DFT results

Formula; Space group; Case; lab value; Method; Remark; Result
InTe; R3m, no. 160; -; InTe (Fm-3m): volume 29.22 Å³/atom (diffraction); DFT (LDA); -; volume per atom 33.6 Å³/atom
HfMn₃Fe₃Ge₆; P2, no. 3; -; -; DFT-PBEsol; -; volume per atom 13.2 Å³/atom
β-NiAl; -; -; bulk modulus 158 GPa; DFT-PBE; -; B0 158 GPa
Ta3NiSi4; Pm; -1.5% biaxial strain in the (001) plane; -; DFT-PBEsol; -; "lattice parameter a 4.821 Å; b 3.687 Å; c-axis length 6.574 Å; mass per unit volume 10.32 g/cm³; average nearest-neighbour interatomic distance 2.382 Å; shortest Ni–X distance (X in the first shell) 2.192 Å"
YAlN2; P3m1; -; -; DFT-PBEsol; -; average electron effective mass 0.31 m_e
ordered Al₀.₅Ga₀.₅N; P3m1, no. 156; uniaxial [11̄00] strain of -1.5%, laterally clamped; -; DFT-PBE; without LO-TO splitting; top zone-centre optical mode 695 1/cm
CuZnO₂; Cm, no. 8; external pressure of 12 GPa; -; PBE+D4; -; theoretical band gap 0.00 eV
In₂Ga₂NAs₃; Pm, no. 6; (100)-plane biaxial strain: -0.5%; -; DFT-PBEsol; -; volume per atom 21.6 Å³/atom
TiGeO₄; Cmmm, no. 65; lattice fixed to that of SnGeO₄; -; GW (G0W0@PBE); -; theoretical band gap 2.10 eV
ScY2AlO6; R3; -; -; DFT-r2SCAN; -; heat of formation -3.60 eV per atom
MgGeN₂; P3m1, no. 156; (0001)-plane biaxial strain: +3%; -; RPBE; without LO-TO splitting; top zone-centre optical mode 738 1/cm
TiTaB₂; R3̄m, no. 166; lattice fixed to that of TiTaC₂; -; DFT-PBE; -; "average DOS within approximately ±0.2 eV of the Fermi level 0.320 states/eV per atom; average Fermi velocity 7.292 10⁵ m/s; Drude ħω_p (rms average over x, y and z) 6.619 eV; unscreened plasma energy in the basal plane 6.606 eV; ωp ∥ c 6.645 eV; product of resistivity and electron mean free path, averaged over directions 8.506 10⁻¹⁶ Ω m²"
CsLi₂Sb; Fm3̄m, no. 225; -; -; DFT-r2SCAN; -; volume per atom 28.5 Å³/atom
C54 TiSi2; Fddd; +2% uniaxial strain along [001]; -; vdW-DF-C09; -; average DOS within approximately ±0.2 eV of the Fermi level 0.384 states/eV per atom
C; R-3; -; C (Fd-3m): volume 5.67 Å³/atom (313 K, diffraction); revPBE; -; volume per atom 5.7 Å³/atom
GaN; R-3m; -; GaN (P63mc): shear modulus 118 GPa, Young's modulus 320 GPa; DFT-PBE; -; "Hill shear modulus 86.85 GPa; modulus of elasticity (Hill average) 214.6 GPa; C11 279.1 GPa; C12 80.20 GPa; C13 29.76 GPa"
HfTaTi₂O₈; Cmmm, no. 65; -; -; HSE03; -; largest local spin magnetic moment μ_spin 0.451 μ_B
TiAl₃N₄; P4̄3m, no. 215; -; -; PET-MAD-S 1.6 (machine-learned potential); -; heat of formation -1.52 eV per atom
WMoO6; -; sheet, +1% uniaxial strain in its plane, at right angles to a shortest lattice vector; -; DFT-PBE; doubtful; electron affinity (EA) 7.36 eV
Pd₅NiTe₆; P3̄m1, no. 164; -; -; PET-OMat-S (machine-learned potential); -; softest optical mode frequency at q = 0 (negative if unstable) 29.08 1/cm
BaSrReSnO₆; P3m1, no. 156; lattice fixed to that of BaSrMnSnO₆; -; DFT-PBEsol; -; net magnetic moment μ 0.30 μB per atom
NbP; P6₃/mmc, no. 194; -; -; DFT-PBEsol; -; volume per atom 15.7 Å³/atom
In₆WO₁₂; R3̄, no. 148; -; volume 12.19 Å³/atom (diffraction); DFT-PBEsol; -; volume per atom 12.3 Å³/atom
Hf3Ni4Ge2Si2; Immm; -; -; DFT-PBE; -; volume per atom 14.5 Å³/atom